formula	symmetry	case	experiment	theory	remark	result
Mn8FeCoPt6	Fmmm	-	-	r²SCAN	not the ground state	N(E) within ~0.4 eV of EF 0.395 states/eV per atom; spin polarization ratio near the Fermi energy 10.04 %; maximum atom-resolved spin moment 3.963 μ_B
A15 Nb₃Ir	-	Sb substitutional on Ir, 25% Sb doping	-	HISS	-	N(E) within ~0.4 eV of EF 0.672 states/eV per atom
TaMnCo₂	Fm3̄m	Mo substitutional on Mn, site fraction 1/8	-	OFR2	-	N(E) within ~0.4 eV of EF 0.530 states/eV per atom; spin polarization ratio near the Fermi energy 59.84 %; net spin magnetisation per cell 45.98 μ_B; maximum atom-resolved spin moment 3.535 μ_B
Sc₃Cu₂Ga₉	Immm	neutral interstitial Cu, 42 atoms per supercell	-	DFT-LDA	-	N(E) within ~0.4 eV of EF 0.340 states/eV per atom
CaLa2Zn3	P4/mmm	-	-	HSE	-	N(E) within ~0.4 eV of EF 0.640 states/eV per atom
Ti₆WIr₅	Cmmm	neutral Ir vacancy (site 1 of 3), 36 atoms per supercell	-	GGA-PBEsol	-	N(E) within ~0.4 eV of EF 0.701 states/eV per atom
IrCu2Al9	P4/mmm	-	-	r²SCAN+SOC	-	N(E) within ~0.4 eV of EF 0.318 states/eV per atom
Hf₃NbAl₂	P3̄m1	W substitutional on Hf (11-fold site), site fraction 1/18	-	GGA-PBEsol	-	N(E) within ~0.4 eV of EF 0.744 states/eV per atom
η-trimanganese dinitride	-	-	ordered moment 3.4 μB (for Mn, 11 K, neutron powder diffraction)	r²SCAN	not the ground state	N(E) within ~0.4 eV of EF 0.443 states/eV per atom; spin polarization ratio near the Fermi energy 9.23 %; maximum atom-resolved spin moment 3.364 μ_B
Nb₂Ni	P4/nmm	-	-	r²SCAN+rVV10	-	N(E) within ~0.4 eV of EF 0.867 states/eV per atom
Ta₁₁Nb	Cmmm	-	-	r²SCAN+SOC	-	N(E) within ~0.4 eV of EF 1.296 states/eV per atom
Ti2MoPd	Fm-3m	neutral Pd-on-Ti antisite, 32-atom cell	-	AM05	-	N(E) within ~0.4 eV of EF 0.718 states/eV per atom
C54 titanium disilicide	Fddd	-	-	r²SCAN-L	-	N(E) within ~0.4 eV of EF 0.359 states/eV per atom
Nb₃Rh₂Cu₂Al	Pmm2	-	-	DFT-LDA	-	N(E) within ~0.4 eV of EF 0.719 states/eV per atom
Sc₃ZrPd₁₂	P4/mmm	Ti substitutional on Sc (site 2 of 2), site fraction 1/6	-	r²SCAN+rVV10	-	N(E) within ~0.4 eV of EF 0.470 states/eV per atom
PdPtCu₂	P4/mmm	-	-	N12	doubtful: the average over energy may be far from the value at the Fermi level itself, and can even change the other way	N(E) within ~0.4 eV of EF 1.112 states/eV per atom
PuGe₃	P4/mmm	W substitutional on Pu, site fraction 1/8	-	GGA-PBEsol	-	N(E) within ~0.4 eV of EF 1.144 states/eV per atom; spin polarization ratio near the Fermi energy 8.93 %; net spin magnetisation per cell 4.719 μ_B; maximum atom-resolved spin moment 4.605 μ_B
Ti₅Sn₄	P6₃/mcm	-	-	r²SCAN	-	N(E) within ~0.4 eV of EF 0.712 states/eV per atom
CuAl2-type iron hemiboride	-	Ag substitutional on Fe, site fraction 1/16	-	r²SCAN	-	N(E) within ~0.4 eV of EF 0.424 states/eV per atom; spin polarization ratio near the Fermi energy -42.34 %; net spin magnetisation per cell 34.89 μ_B; maximum atom-resolved spin moment 2.626 μ_B
Ni₆CuGe	P6̄m2	-	-	r²SCAN	-	N(E) within ~0.4 eV of EF 0.943 states/eV per atom; spin polarization ratio near the Fermi energy -52.71 %; maximum atom-resolved spin moment 0.418 μ_B
HfTiFeIr	F4̄3m	neutral Hf vacancy, 32 atoms per supercell	-	GGA-PBEsol	-	N(E) within ~0.4 eV of EF 0.600 states/eV per atom; spin polarization ratio near the Fermi energy 36.69 %; net spin magnetisation per cell 4.268 μ_B; maximum atom-resolved spin moment 1.145 μ_B
PtAu3	Pmm2	Zn substituting for Pt, 1 in 8	-	HISS	-	N(E) within ~0.4 eV of EF 0.268 states/eV per atom
CaCuPtGe₂	I4̄m2	neutral Ge vacancy, 25 atoms per supercell	-	HISS	-	N(E) within ~0.4 eV of EF 0.316 states/eV per atom
WSi₄C₅	R3m	vanadium substitutional on W, site fraction 1/4	-	vdW-DF-cx	-	N(E) within ~0.4 eV of EF 0.220 states/eV per atom